Crystal, Symmetry, System, Theory, Remark, Result, lab value
L12 TiRh3, -, +3% uniaxial strain along [111], DFT-HSE06, -, volume per atom 14.0 Å^3/atom, unstrained TiRh3 (Pm-3m): volume = 13.96 Å³/atom (diffraction)
CsYS2, P63/mmc, -, TASK, -, calculated min. direct gap 4.251 eV, -
KIF2, P63/mmc, -3% biaxial strain in the (10-10) plane, HSEsol, -, volume per atom 24.6 Å^3/atom, -
Ag3Zn5, Cmmm, -, MACE-MPA-0 (machine-learned potential), doubtful: it relaxed to a cell whose proportions differ from the given one's by over 8%, lowest zone-centre optic mode frequency (negative when imaginary) 47.53 cm⁻¹, -
Cs2ZnO2, I4/mmm, -, DFT (LDA), -, volume per atom 24.4 Å^3/atom, -
ScZn2SbS6, R3, -, DFT-PBEsol, -, elastic constant C33 119.5 GPa; elastic constant C44 23.48 GPa; maximum phonon frequency at Γ (simulation cell) 332.4 cm⁻¹; ν (Hill average) 0.359; longitudinal acoustic velocity (polycrystalline average) 5.316 km/s; isotropic aggregate V_S 2.492 km/s, -
BaCa2ZnO4, Cmmm, -, DFT-r2SCAN, -, harmonic average of the effective mass of holes over crystal directions 0.867 m_0; maximum phonon frequency at Γ (simulation cell) 493.6 cm⁻¹, -
TiIr, Cmmm, -, r2SCAN+rVV10, -, volume per atom 14.7 Å^3/atom, TiIr (P4/mmm): volume = 15.21 Å³/atom (diffraction)